DFT (PBE) run on Y2FeAl3 (R-3m) finished: cell volume per atom = 19.3 Å3/atom
PET-OMAD-S (machine-learned potential) run on Y3In2Al2GaN8 (Cm, monoclinic), -2.4% [100] uniaxial strain finished: cell volume per atom = 11.7 Å3/atom
r2SCAN meta-GGA run on cubic double perovskite Sr2ZnWO6, 2 GPa finished: cell volume per atom = 12.5 Å3/atom [lab value: Sr2ZnWO6 (Fm-3m) at ambient pressure: volume = 12.59 Å³/atom (diffraction)]
DFT (PBE) run on MgHg2N2 (I4/mcm, tetragonal) finished: cell volume per atom = 17.5 Å3/atom
PET-OMat-S (machine-learned potential) run on BaZnVO4 (I4mm, tetragonal) finished: cell volume per atom = 15.1 Å3/atom
MACE-MPA-0 (machine-learned potential) run on rock-salt LuBi (Fm-3m, cubic), +0.8% [111] uniaxial strain finished: cell volume per atom = 30.0 Å3/atom
DFT (PBEsol) run on BeZn3S4 (P3m1, trigonal), under biaxial strain of +1% in the (11-20) plane finished: cell volume per atom = 18.2 Å3/atom
DFT (PBEsol) run on ordered Sn0.5Si0.5S2 (I-4, tetragonal) finished: cell volume per atom = 24.5 Å3/atom